Task: estimate the HSE06 result for MgZnTe2 (No. 156).
Answer: computed minimum direct band gap 2.21 eV, computed Eg (with SOC) 1.91 eV, density ρ 4.56 g/cm³ and energy above the convex hull of competing phases 21 meV per atom

Q: What does HSE06 give for In7Te10 (R32)?
A: The computed minimum direct band gap is 1.73 eV.

Task: estimate the HSE06 result for AlPO4 (P21).
Answer: computed minimum direct band gap 7.36 eV, density ρ 2.11 g/cm³ and energy above the convex hull of competing phases -101 meV per atom
Measurements on AlPO4 (trigonal, P3121) find a density of 2.556 g/cm³ (single crystal, 298 K).

Task: estimate the HSEsol result for In2Te2S (No. 44).
Answer: computed minimum direct band gap 1.82 eV, computed Eg (with SOC) 1.63 eV, density ρ 5.30 g/cm³ and energy above the convex hull of competing phases 39 meV per atom

Q: What does HSE06 give for Ga4SnSb2Te (No. 121)?
A: The computed minimum direct band gap is 0.66 eV, the density ρ is 5.41 g/cm³ and the energy above the convex hull of competing phases is 18 meV per atom.

Q: What does HSE06 give for Bi2AlS4Br (No. 6)?
A: The computed minimum direct band gap is 2.67 eV.

Q: What does HSE06 give for zinc-blende BePo?
A: The computed minimum direct band gap is 2.50 eV and the computed Eg (with SOC) is 1.38 eV.

Q: What does HSE06 give for ilmenite NaBiO3?
A: The computed minimum direct band gap is 2.78 eV.

Q: What does HSE06 give for stannite Cu2HgSnTe4?
A: The computed minimum direct band gap is 0.36 eV and the computed Eg (with SOC) is 0.12 eV.

Q: What does HSE06 give for Ba3MgSb2O9 (P63/mmc)?
A: The computed minimum direct band gap is 4.79 eV and the computed Eg (with SOC) is 4.79 eV.

Task: estimate the HSE06 result for Mg3MoO6 (No. 148).
Answer: computed minimum direct band gap 3.89 eV and computed Eg (with SOC) 3.76 eV

Q: What does HSE06 give for LiNiNbO4 (P4322)?
A: The computed minimum direct band gap is 5.20 eV, the density ρ is 4.88 g/cm³ and the energy above the convex hull of competing phases is 39 meV per atom.

Q: What does r2SCANh give for α-Zn2V2O7 (C2/c)?
A: The computed minimum direct band gap is 3.87 eV, the density ρ is 3.97 g/cm³ and the energy above the convex hull of competing phases is -22 meV per atom.

Task: estimate the HSE06 result for Ga2AlN3 (No. 44).
Answer: computed minimum direct band gap 3.79 eV and computed Eg (with SOC) 3.78 eV
As measured, Ga2AlN3 (alloy, P63mc) has a band gap of 4.09 eV (film, photoluminescence peak).

Q: What does r2SCAN+U+rVV10 give for CaNi4O8 (R-3m)?
A: The computed minimum direct band gap is 0.59 eV.

Q: What does HSE06 give for Li2TeCl6 (P-31m)?
A: The computed minimum direct band gap is 3.43 eV.

Q: What does HSE06 give for In2AlN3 (Imm2)?
A: The computed minimum direct band gap is 1.63 eV and the computed Eg (with SOC) is 1.63 eV.

Q: What does r2SCANh give for Ag2SnSe2S (Cmc21)?
A: The computed minimum direct band gap is 0.92 eV, the density ρ is 5.47 g/cm³ and the energy above the convex hull of competing phases is 13 meV per atom.

Task: estimate the HSE06 result for SrWN3 (No. 1).
Answer: computed minimum direct band gap 2.22 eV and computed Eg (with SOC) 1.93 eV

Task: estimate the HSE06 result for Ca3ZrO5 (No. 140).
Answer: computed minimum direct band gap 4.26 eV

Q: What does HSE06 give for orthorhombic LaGaO3 (Pnma)?
A: The computed minimum direct band gap is 5.59 eV.
Measurements on it find a band gap of 4.4 eV.

Task: estimate the HSE06 result for DySbTe3 (R3m) (remark: 4f levels left out).
Answer: computed minimum direct band gap 1.00 eV and computed Eg (with SOC) 0.48 eV

Q: What does HSE06 give for Sn2SiO6 (No. 15)?
A: The computed minimum direct band gap is 3.89 eV.

Q: What does HSE06 give for Sr3Bi2Se6 (No. 166)?
A: The computed minimum direct band gap is 1.24 eV.

Q: What does HSE06 give for NiGeO3 (No. 148)?
A: The computed minimum direct band gap is 4.86 eV.

Q: What does HSE06 give for Sr2BN2F (Pnma)?
A: The computed minimum direct band gap is 3.77 eV, the computed Eg (with SOC) is 3.77 eV, the density ρ is 3.93 g/cm³ and the energy above the convex hull of competing phases is -18 meV per atom.
Experiment gives Sr2BN2F (orthorhombic) a density of 3.933 g/cm³ (X-ray density).

Task: estimate the HSE06 result for SrLaAlO4 (No. 107).
Answer: computed minimum direct band gap 4.77 eV

Task: estimate the HSE06 result for GaRuO4 (No. 14).
Answer: computed minimum direct band gap 1.79 eV and computed Eg (with SOC) 1.71 eV

Q: What does HSE06 give for In6S7 (No. 11)?
A: The computed minimum direct band gap is 0.69 eV and the computed Eg (with SOC) is 0.69 eV.
In experiments on it, the band gap is 0.75 eV (intrinsic dark conductivity) and the band gap is 0.93 eV (optical band-edge spectroscopy).

Q: What does HSE06 give for BiZrO4 (No. 2)?
A: The computed minimum direct band gap is 2.26 eV and the computed Eg (with SOC) is 2.26 eV.

Q: What does HSE06 give for Tm2TiO5 (Cmcm) (remark: 4f levels left out)?
A: The computed minimum direct band gap is 4.99 eV and the computed Eg (with SOC) is 4.90 eV.

Task: estimate the r2SCANh result for Sr2Zr7O16 (No. 148).
Answer: computed minimum direct band gap 5.65 eV, density ρ 5.61 g/cm³ and energy above the convex hull of competing phases -6 meV per atom